First-principles data

| Formula | Symmetry | Case | Theory | Remark | Cell volume per atom [A^3/atom] | expt. |
|---|---|---|---|---|---|---|
| ZrTa3C4 | Pmmm | - | PBEsol | - | 11.3 | - |
| BeRb4P2 | R-3m | - | r2SCAN | - | 36.2 | - |
| SnCdLi2S3Se | Cm | - | r2SCAN | - | 23.5 | - |
| Bi2O2S | P-3m1 | (0001) plane strained biaxially by -1% | PBEsol | - | 18.1 | - |
| Cd4Mg2S3Se3 | P2/m | - | SevenNet-0 (machine-learned potential) | - | 21.5 | - |
| SnAg2BeTe4 | I-42m | - | r2SCAN | - | 30.3 | - |
| Au2In2BiSb | P-4m2 | - | PET-OMat-S (machine-learned potential) | - | 26.6 | - |
| GaAlCaSr | F-43m | - | HSE06 | - | 27.8 | - |
| AlB2N3 | I-4m2 | (110) plane strained biaxially by +2.25% | PBEsol+D3(BJ) | - | 7.4 | - |
| SrBaK2I6 | C2/m | - | MS-B86bl | - | 51.2 | - |
| fcc Al | - | - | EAM (force field) | - | 16.6 | volume = 16.41 Å³/atom (diffraction) |
| CoPSe | P2_13 | - | PET-OMat-S (machine-learned potential) | - | 14.6 | - |
| half-Heusler IrNbGe | - | uniaxial strain ∥ [111]: +3% | PET-OMat-S (machine-learned potential) | - | 18.5 | unstrained IrNbGe (Pnma): volume = 15.52 Å³/atom (diffraction) |
| AlN | Fm-3m | - | r²SCAN+D3(BJ)-ATM | - | 8.2 | AlN (P63mc): volume = 10.43 Å³/atom (diffraction) |
| CsLi2AsBr6 | R-3 | - | optB88-vdW | - | 32.6 | - |
| zinc-blende MgSe | F-43m | (111) plane strained biaxially by +1.2% | TM | - | 26.3 | - |
| In2MnV | F-43m | - | rSCAN | - | 19.7 | - |
| KCs3H4O4 | P1 | - | SevenNet-l3i5 (machine-learned potential) | - | 19.2 | - |
| Ru2Mo3Cr | R-3m | - | HISS | - | 14.2 | - |
| In2AgLiS4 | I-4 | - | WC | - | 23.2 | - |
| InCdTlCl6 | P312 | - | optB88-vdW | doubtful: it relaxed to a cell whose proportions differ from the given one's by over 8% | 29.5 | - |
| AcSCl | F-43m | - | SevenNet-l3i5 (machine-learned potential) | - | 30.0 | - |
| MgCaSe2 | P4/mmm | (100) plane strained biaxially by -1% | PBEsol+D3 | - | 22.3 | - |
| AlInSc5N7 | R3m | - | PBEsol | - | 10.9 | - |